CaIrSi3 (I4mm): theory against experiment

### Electron-phonon coupling
| source | value | notes |
|---|---|---|
| measured | 0.56 | noncentrosymmetric tetragonal, CeIrSi3 structure type, single crystal, by McMillan's formula, specific heat with McMillan inversion |
| linear response in PBEsol | 0.55 | calculated |
| PBEsol+SOC | 0.55 | calculated |
| Eliashberg theory (on r²SCAN's linear response, with PBEsol's spin-orbit correction) | 0.62 | calculated |
| PBEsol | 0.55 | calculated |
| r2SCAN | 0.62 | calculated |

### Debye temperature
| source | value | notes |
|---|---|---|
| measured | 314 K | noncentrosymmetric tetragonal, CeIrSi3 structure type, single crystal, calorimetric, specific heat |
| PET-OMAD-S (machine-learned potential) | 313.9 K | calculated |
| PBEsol | 356.6 K | calculated |
| r2SCAN | 360 K | calculated |

### Superconducting temperature
| source | value | notes |
|---|---|---|
| measured | 3.6 K | from the specific heat's onset, on a multiphase polycrystal |
| isotropic Eliashberg theory in PBEsol | 2.1 K | calculated |
| PBEsol+SOC, by Allen and Dynes formula | 2.7 K | calculated |
| PBEsol+SOC, by McMillan's formula | 2.7 K | calculated |
| Eliashberg theory (on r²SCAN's linear response, with PBEsol's spin-orbit correction), by isotropic Eliashberg theory | 3.7 K | calculated |
| PBEsol+SOC | 2.3 K | calculated |
| r²SCAN, by Allen and Dynes formula | 4.2 K | calculated |
| anisotropic Eliashberg theory in PBEsol | 2.3 K | calculated |
| r²SCAN, by McMillan's formula | 4.1 K | calculated |
| r2SCAN | 3.6 K | calculated |